Calculated properties

* LiMgMnIn12Ga2As16 [Fmm2], (131) surface: r2SCAN+rVV10 surface energy 0.8 J/m2
* Y₂Pd₄AlSn [P4/mmm]: DFT-PBEsol formation energy -0.9 eV/atom
* Ag5Al6O12 [P-62m], (11-20) surface: DFT-r2SCAN surface energy 1.0 J/m2
* MgPt₅Zn₂ [I4/mmm]: DFT-r2SCAN formation energy -0.6 eV/atom
* Ca2Th2Ge3 [P213], no spin: DFT-r2SCAN volume 27 Å³/atom
* 1T-PdSe₂ [P3̄m1]: r2SCAN+rVV10 formation energy -0.3 eV/atom
* MnCr₃O₆ [P2₁]: DFT-r2SCAN bulk modulus 224 GPa
* Bi₂Ti₂O₇ [P4₁2₁2], (1 0 0) face: DFT-r2SCAN surface energy 0.7 J/m2
* Mo₁₁Re₂Ge₂ [I4/mmm]: DFT-r2SCAN shear modulus 137 GPa, Young's modulus 349 GPa
* TiNbB₂ [Cmcm]: DFT-r2SCAN volume 11 Å³/atom
* BaCa7Cu8N8 [I-4m2]: DFT-r2SCAN density 4.57 g/cm³, energy above competing phases 34 meV/atom, cohesive energy 4.19 eV/atom
* alpha-LiFeO2-type LiInO₂, Hᵢ center: derived from HSE06, and from a hydrogen-like model (on r2SCAN's band mass), and from the study of a defect (r2SCAN, against HSE06's band edges) formation energy of H⁺ at hydrogen's donor level 1.85 eV
* Tl₂MoO₆ [P2/c]: DFT-HSE06 calculated least direct gap 2.80 eV
* TaZn₂Ga [P4/mmm], (0 0 1) face: DFT-r2SCAN surface energy 1.8 J/m2
* PbNb8O21 [P2/c], (100) surface: DFT-r2SCAN surface energy 0.5 J/m2
* Cu₂PdMoTe₄ [P4̄2m], (1 0 0) face: DFT-r2SCAN ionization energy 4.0 eV
* Ni2Th7O12 [I4/mmm], neutral O vacancy: DFT-r2SCAN change of the net moment by a vacancy 0.00 μB
* Ge₂Nb₂O₇ [P2₁]: DFT-r2SCAN volume 14 Å³/atom
* LiGe [P4₂/n]: r2SCAN+rVV10 volume 18 Å³/atom; vs experimental value: LiGe (I41/a): volume = 17.23 Å³/atom (293 K, diffraction)
* Zr3Pd4P3 [Pnma], (100) surface: DFT-r2SCAN surface energy 1.9 J/m2
* HgBeSiO₄ [I4̄]: DFT-r2SCAN bulk modulus 122 GPa
* Fe₅Pt₃ [Cmmm]: DFT-r2SCAN density 13.22 g/cm³, energy above competing phases 32 meV/atom, cohesive energy 5.29 eV/atom, states at Fermi level 0.55 per eV per atom
* Ag₂CuPS₄ [I4̄2m]: an optimally tuned hybrid (PBE-based) tuned share of exact exchange at short range 26.2 %, spread of the Wannier function that it's tuned on 3.71 Å²
* Na₂MgCl₄ [Fd3̄m]: DFT-HSE06 calculated band gap 6.5 eV
* CeHfN₂ [R3̄m]: DFT-r2SCAN calculated band gap 0.0 eV
* Ta₃Pd₂S₆ [P6₃/mmc]: DFT-r2SCAN density 7.82 g/cm³, energy above competing phases 65 meV/atom, cohesive energy 5.48 eV/atom, states at Fermi level 0.77 per eV per atom
* Ni₄Al₃Si₂ [R3̄m]: DFT-r2SCAN net magnetic moment 0.0 μB/atom
* Y3BiS6 [Ia-3], (332) surface: DFT-r2SCAN surface energy 0.6 J/m2
* ZrGa₂ [I4₁/amd], (0 0 1) face: DFT-r2SCAN work function 3.9 eV
* Hf6Hg4C5 [P-3m1]: DFT-PBEsol volume 16 Å³/atom
* CaB5O7F3 [Cmc21]: DFT-r2SCAN calculated band gap 7.6 eV
* La₃BiO₇ [Cmcm]: DFT-r2SCAN density 6.96 g/cm³, energy above competing phases -62 meV/atom, cohesive energy 6.02 eV/atom